Formula & Space group & Functional & Atomic volume [Å3/atom] & experimental value \\
\hline
BaCu(SeO3)2 & Pmn21 & r2SCAN & 16 & volume 15.73 Å³/atom (diffraction) \\